* MgMnVP2O8F2 (P-1), neutral O vacancy (Vac_O) (site 3 of 4), relative to the pure elements, supercell of 30 atoms: SOGGA (remark: doubtful: it includes the strain energy of another functional's geometry) formation energy E_f 4.4 eV
* KBe2BO3F2 (R32), substitutional Ba impurity at the K site (Ba_K), sublattice concentration 1/4: DFT-r2SCAN lattice constant a 4.436 Å, lattice parameter c 19.25 Å, volume change per atom 4.787 %
* Mg4PtSi2 (R-3m), (11-20) surface, d_slab = 8.8 Å: PET-MAD-S 1.6 (machine-learned potential) surface energy per unit area 1.0 J m-2
* CoPtNi3 (I4mm), neutral Ni-on-Pt antisite (Ni_Pt), relative to the pure elements, supercell of 25 atoms: DFT-r2SCAN formation energy E_f -0.1 eV
* Hf3NiGe2 (Pnma), (100) surface, d_slab = 10.6 Å: r²SCAN+rVV10 DOS within ~0.2 eV of EF 0.614 states/eV per atom
* platinum monosilicide (PtSi) (I4/mcm), (101) surface, d_slab = 8.0 Å: DFT-r2SCAN calculated band gap 0.0 eV [lab value: bulk PtSi (B31, Pnma): band gap 0 eV (a metal, no gap)]
* Hf4GaC2Se (P-6m2), neutral C vacancy (V_C), relative to the pure elements, supercell of 32 atoms: r²SCAN+D3(BJ)-ATM formation energy E_f 3.7 eV
* La2GaSb4 (P-4m2), neutral B in an interstitial position (B_i), relative to the pure elements, supercell of 28 atoms: DFT-r2SCAN formation energy E_f 2.9 eV
* Ag2ClBr (I-42d), (110) surface, 4.2 Å film: MS2 (remark: doubtful: it includes the strain energy of another functional's geometry) surface energy per unit area 0.1 J m-2
* Y2Zr2N3 (C2/m): DFT (LDA) (remark: doubtful: it includes the strain energy of another functional's geometry) ΔEf -1.9 eV/atom
* Au4Cu4Ge (I4/mmm), (001) surface, d_slab = 7.5 Å: DFT-r2SCAN (remark: doubtful) DOS within ~0.2 eV of EF 0.305 states/eV per atom
* Rh5NiAl4 (P4/mmm), (110) surface, d_slab = 8.4 Å: DFT-r2SCAN work function Φ 4.8 eV
* Y2IrPd3Ga4 (P-4m2), neutral Ga vacancy (V_Ga) (site 3 of 3), calculated in a cell of 30 atoms: r²SCAN+SOC DOS within ~0.4 eV of EF 0.507 states/eV per atom
* Sc5ZrP6 (C2/m), neutral Zr-on-Sc antisite (Zr_Sc) (site 2 of 3), relative to the pure elements, supercell of 36 atoms: DFT (LDA) (remark: doubtful: it includes the strain energy of another functional's geometry) formation energy E_f 0.1 eV
* ZrRhGa (P-62m), (10-10) surface, d_slab = 18.7 Å: DFT-r2SCAN DOS within ~0.2 eV of EF 0.595 states/eV per atom
* Y2GeCl2 (R-3m), freestanding sheet, 3 layers thick: DFT-r2SCAN conduction band minimum below the vacuum level 4.0 eV
* SiS (Cmc21), sheet, 2 layers: r²SCAN+D3(BJ) ⟨dNN⟩ 2.151 Å, thickness between the outermost atoms 10.87 Å, mean interlayer spacing ⟨d⟩ 6.807 Å
* germanium ditelluride (GeTe2) (C2/c), (001) surface, d_slab = 17.2 Å: AM05 conduction band minimum below the vacuum level 4.7 eV
* Ba2YbReO6 (Fm-3m), neutral Yb vacancy (V_Yb), calculated in a cell of 40 atoms: mBEEF DOS within ~0.4 eV of EF 0.438 states/eV per atom
* Ti3MoSi4 (Cmc2_1), substitutional Ge impurity at the Si site (Ge_Si) (site 3 of 3), x_Ge = 6.25%: mBEEF DOS within ~0.4 eV of EF 0.558 states/eV per atom
* Han purple (BaCuSi2O6) (I4/mmm), neutral Cu-on-Si antisite (Cu_Si), calculated in a cell of 40 atoms: DFT-r2SCAN calculated largest energy gap near the Fermi level 1.662 eV, calculated E_gap (HOMO-LUMO) 0.000 eV
* ordered MgSn0.5Si0.5N2 (P222_1): DFT-HSE06 calculated largest energy gap near the Fermi level 3.300 eV, calculated E_gap (HOMO-LUMO) 3.300 eV
* Co2Ag3Al3 (Cm): HSE03 magnetic moment per atom 0.4 Bohr magnetons per atom
* MgScPd4Ga2 (R-3m), (10-10) surface, d_slab = 5.1 Å: DFT-r2SCAN ⟨dNN⟩ 2.575 Å, slab thickness between the outermost nuclei 3.722 Å, minimum atomic pair distance r_min 2.535 Å
* Nb5Al (C2/m), substitutional Sn impurity at the Al site (Sn_Al), sublattice concentration 1/4: DFT-PBEsol DOS within ~0.4 eV of EF 0.896 states/eV per atom
* TaTcIrAl (F-43m), (110) surface, d_slab = 13.1 Å: DFT-r2SCAN ⟨dNN⟩ 2.627 Å, slab thickness between the outermost nuclei 11.15 Å, minimum atomic pair distance r_min 2.561 Å
* KLiMgO2 (C2/m), (110) surface, d_slab = 9.5 Å: MACE-MPA-0+D3(BJ) (machine-learned potential) surface energy per unit area 1.5 J m-2
* caesium metavanadate (CsVO3) (Pbcm), (010) surface, d_slab = 18.2 Å: TASK conduction band minimum below the vacuum level 2.5 eV
* rock-salt zinc(II) oxide (Fm-3m), substitutional Nb impurity at the Zn site (Nb_Zn), sublattice concentration 1/16: MS0 (remark: doubtful: the moment doesn't fit the electron count, so bands are partly filled on this k-mesh) net spin magnetisation per cell 2.037 μB, largest local magnetic moment (spin contribution) 1.536 μB
* GaAl2N3 (P31m), (10-10) surface, d_slab = 9.4 Å: DFT-HSE06 calculated direct gap Eg,dir 3.850 eV [lab value: GaAl2N3 (alloy, P63mc): band gap 4.87 eV (film, optical transmittance and reflectance)]
* GdCu (Pm-3m), (110) surface, d_slab = 12.2 Å: DFT-r2SCAN DOS within ~0.2 eV of EF 0.943 states/eV per atom, degree of spin polarisation around EF 18.80 %, largest local magnetic moment (spin contribution) 7.324 μB
* TaMo3 (Fm-3m), (110) surface, d_slab = 11.2 Å: DFT-r2SCAN ⟨dNN⟩ 2.694 Å, slab thickness between the outermost nuclei 8.955 Å, minimum atomic pair distance r_min 2.638 Å